DFT results

Co (Fm-3m); PBE; elastic stiffness coefficient c12 170.5 GPa; elastic stiffness coefficient c44 142.8 GPa; maximum site-projected spin moment 1.680 Bohr magnetons; ν_H 0.293; aggregate compressional wave velocity V_P 6.202 km s⁻¹; polycrystalline transverse sound velocity 3.355 km s⁻¹; vs lab value: C12 = 160 GPa (298 K), C44 = 92 GPa (298 K), Poisson's ratio = 0.337 (β (fcc), 298 K); Co (P63/mmc): longitudinal speed of sound = 5.88 km/s (293 K), transverse speed of sound = 3000 m/s, or 3 km/s; Co (cubic close-packed (fcc), nanocrystalline, Fm-3m): ordered moment = 1.8 μB (film, 21.6 nm, for Co, 300 K, SQUID magnetometry)
bcc Fe (Im-3m); RPBE; elastic stiffness coefficient c12 134.2 GPa; elastic stiffness coefficient c44 81.59 GPa; maximum site-projected spin moment 2.282 Bohr magnetons; ν_H 0.320; aggregate compressional wave velocity V_P 5.799 km s⁻¹; polycrystalline transverse sound velocity 2.981 km s⁻¹; vs lab value: C12 = 146.5 GPa (α, single crystal, 293 K, ultrasonic), C44 = 112 GPa (bcc, extrapolated to 0 K), ordered moment = 2.22 μB (bcc, for Fe, polarised neutron diffraction), Poisson's ratio = 0.29 (α, bcc), longitudinal speed of sound = 5950 m/s, or 5.95 km/s (298 K, electrolytic iron), transverse speed of sound = 3224 m/s (293 K, soft iron)